| crystal | symmetry | case | method | remark | cell volume per atom [Å³/atom] | measured |
|---|---|---|---|---|---|---|
| Ti-Mn compound Ti2Mn | No. 139 | - | PBEsol | - | 14 | - |
| CoPdSi2 (cobalt palladium silicide) | No. 4 | - | PET-OMat-S (machine-learned potential) | - | 13 | - |
| Al4NiPtAgCo | No. 47 | superlattice with a 1 + 1 repeat | PBEsol | - | 13 | - |
| TiNbCoNiCu2 | P3m1 | 1 + 1 superlattice | MACE-MPA-0 (machine-learned potential) | - | 13 | - |
| In3AgSbAsSe2 | No. 25 | superlattice with a 3 + 3 repeat | SOGGA | - | 29 | - |
| SnZrS2TeSe | No. 7 | superlattice with a 2 + 2 repeat | PBEsol | - | 26 | - |
| Ir-Ni compound IrNi3 | No. 44 | - | PBEsol | - | 11 | - |
| Cr-Co compound Cr2Co | No. 227 | - | PBEsol | - | 11 | - |
| Ni-In-Sn compound Ni4In3Sn3 | No. 13 | superlattice with a 2 + 2 repeat | HSE06 | - | 18 | - |
| Ti-Mo-Ru-Ag compound Ti2MoRu4Ag | No. 123 | - | PET-MAD-S 1.6 (machine-learned potential) | - | 15 | - |
| alpha′-Ag3In | Pm-3m | - | r2SCAN | - | 18 | volume = 17.79 Å³/atom (diffraction) |
| TaTiSi2 | P21/m | 4 + 4 superlattice | PBEsol | - | 15 | - |
| Mo | No. 229 | - | WC | - | 15 | volume = 15.58 Å³/atom (diffraction) |
| Ge2HfZrO6 | No. 6 | superlattice with a 1 + 1 repeat | r2SCAN | - | 14 | - |
| Cu2NaKTeSe | No. 156 | superlattice with a 1 + 1 repeat | optB88-vdW | - | 24 | - |
| Th2SnPbS6 (thorium tin lead sulfide) | No. 2 | superlattice with a 2 + 2 repeat | MACE-MPA-0+D3(BJ) (machine-learned potential) | - | 24 | - |
| YScC3N6 | P21/m | 2 + 2 superlattice | r2SCAN | - | 12 | - |
| ScInN2 (scandium indium nitride) | No. 113 | superlattice with a 2 + 2 repeat | GAM | - | 16 | - |
| CrFeCoRu | Pmm2 | 2 + 2 superlattice | PBEsol | doubtful | 11 | - |
| Sr-La-Co-Rh compound Sr2La2CoRh | No. 38 | superlattice with a 1 + 1 repeat | SevenNet-l3i5 (machine-learned potential) | - | 32 | - |
| WB2 | R-3m | - | PBEsol | - | 9 | WB2 (P6/mmm): volume = 8.03 Å³/atom (diffraction) |
| Mg-Pd-Au compound Mg2Pd3Au3 | No. 25 | superlattice with a 1 + 1 repeat | EAM (force field) | - | 17 | - |
| β-MoB2 | - | - | r2SCAN | - | 9 | MoB2 (P6/mmm): volume = 8.14 Å³/atom (diffraction) |
| Nb-V-Pd-In compound Nb2V2PdIn | No. 65 | superlattice with a 1 + 1 repeat | r2SCAN | - | 16 | - |